Compound, Symmetry, experiment, Theory, Result
monoclinic gallium(III) sulfide, #14, Ga2S3 (Cc): band gap = 2.8 eV, DFT-HSE06, calculated direct gap Eg^dir 3.38 eV
NaPO3, R32, -, DFT-HSE06, calculated direct gap Eg^dir 6.69 eV
orthorhombic Fr2TaOF5, #36, -, DFT-HSE06, calculated direct gap Eg^dir 6.76 eV
SrZn2Sb2, P-3m1, "band gap = 0.27 eV (polycrystal, thermal gap from the Seebeck maximum)", DFT-HSE06, calculated direct gap Eg^dir 0.35 eV
tetragonal NaZnP, #129, -, HSEsol, calculated direct gap Eg^dir 1.67 eV; calculated density 3.59 g/cm3; decomposition energy (negative if stable) -98 meV/atom
monoclinic potassium dithiomolybdate, #15, -, DFT-HSE06, calculated direct gap Eg^dir 3.07 eV
cubic Ra2HgGe, #225, -, DFT-HSE06, calculated direct gap Eg^dir 0.55 eV
trigonal HgAsO3, #162, -, r²SCANh, calculated direct gap Eg^dir 2.90 eV; calculated band gap including spin-orbit coupling 2.60 eV; calculated density 6.92 g/cm3; decomposition energy (negative if stable) -28 meV/atom
trigonal CsCu3O2, #164, -, DFT-HSE06, calculated direct gap Eg^dir 2.97 eV; calculated density 4.36 g/cm3; decomposition energy (negative if stable) -27 meV/atom
rhombohedral AgMnF3, #167, -, DFT-r2SCAN, calculated direct gap Eg^dir 0.99 eV
cubic K2LiLuF6, #225, -, DFT-HSE06, calculated direct gap Eg^dir 9.10 eV
hexagonal AsBr3Cl2, #194, -, DFT-HSE06, calculated direct gap Eg^dir 1.45 eV
LiCrS2, Fd-3m, -, r²SCAN+rVV10, calculated direct gap Eg^dir 1.68 eV
LaTiO3Br, C2/m, -, r²SCANh, calculated direct gap Eg^dir 4.36 eV; calculated density 4.98 g/cm3; decomposition energy (negative if stable) 24 meV/atom
rhombohedral KEuO2, #166, "density = 5.47 g/cm³ (α-NaFeO2 type, powder, directly measured, not X-ray density)", DFT-HSE06, calculated direct gap Eg^dir 3.66 eV; calculated density 5.49 g/cm3
BaCa2Br6, P-31m, -, DFT-PBE, calculated direct gap Eg^dir 4.70 eV
hexagonal RbTe, #189, -, DFT-HSE06, calculated direct gap Eg^dir 1.74 eV
tetragonal Cu2ZnTiS4, #82, -, DFT-HSE06, calculated direct gap Eg^dir 2.82 eV
La2ZnTiO6, R-3, "La2ZnTiO6 (P21/c): band gap = 3.9 eV (powder, diffuse reflectance)", DFT-HSE06, calculated direct gap Eg^dir 4.93 eV; calculated density 6.61 g/cm3; decomposition energy (negative if stable) 39 meV/atom
NaGa(CO3)(OH)2, Imma, -, DFT-HSE06, calculated direct gap Eg^dir 6.57 eV
Cd3ZnTe2Se2, C2, -, DFT-HSE06, calculated direct gap Eg^dir 1.57 eV
tetragonal CoMnSe2, #122, -, DFT-HSE06, calculated direct gap Eg^dir 2.67 eV
monoclinic TlLaSiS4, #11, -, r²SCAN+rVV10, calculated direct gap Eg^dir 2.83 eV
trigonal Li5Cu3Re8O32, #143, -, DFT-HSE06, calculated direct gap Eg^dir 3.31 eV; calculated density 2.06 g/cm3